DFT results

crystal; space group; system; method; remark; result; lab value
HgReCl6; P-31c; (0001) surface; r2SCAN+rVV10; -; VBM depth below vacuum 6.93 eV; -
NaTaWN4; Pnma; -; DFT-r2SCAN; -; ΔHf -0.75 eV per atom; -
α-Cu3(AsO4)2; P21/c, monoclinic; -; r2SCAN+U; -; magnetic moment 0.00 Bohr magnetons per atom; -
Ag2 Be2 S5 Sn1; Cc, monoclinic; -; r2SCAN+rVV10; -; ΔHf -0.63 eV per atom; -
Co2 Ge1 O6 Sr1; I4mm, tetragonal; -; r2SCAN+U; -; "largest atomic magnetic moment 2.74 Bohr magnetons; spontaneous magnetization 0.00 T; energetic preference for ferromagnetism over the lowest-lying alternative ordering -173 meV per magnetic atom"; -
Bi1 Cu3 Fe4 O12; R-3, rhombohedral; -; DFT-r2SCAN; -; magnetic moment 0.70 Bohr magnetons per atom; -
NaMnCrO4; Imma; -; r2SCAN+U; -; ΔHf -2.09 eV per atom; -
B3 Bi1 O6; C2, monoclinic; -; DFT-HSE06; -; calculated band gap Eg 5.19 eV; band gap 4.55 eV (single crystal)
Ba3 Mg1 Te4; Pnma, orthorhombic; -; DFT-r2SCAN; -; ΔHf -1.78 eV per atom; -
Fe2 Ni1 O6 Si1; P-3, trigonal; -; r2SCAN+U; -; atomic volume 11.6 Å³ per atom; -
Cs2 O7 Se2; P1, triclinic; -; DFT-HSE06; -; calculated band gap Eg 5.44 eV; -
Mo2 Rh1 Te4; P1, triclinic; -; HSE06+D3; -; magnetic moment 0.00 Bohr magnetons per atom; -
Pb2AsI; R-3m; (0001) surface; r2SCAN+rVV10; -; surface energy per unit area 0.35 J m-2; -
Rh2 Sb3 Y3; R-3m, rhombohedral; -; DFT-r2SCAN; -; ΔHf -1.15 eV per atom; -
Ag1 Au1 O2 Pt1; P2/m, monoclinic; -; DFT-r2SCAN; the magnetic order is undecided; energetic preference for ferromagnetism over the lowest-lying alternative ordering 1 meV per magnetic atom; -
Mg1 N6 Ni1 Ti4; C2/m, monoclinic; -; DFT-r2SCAN; -; bulk modulus 229 GPa; -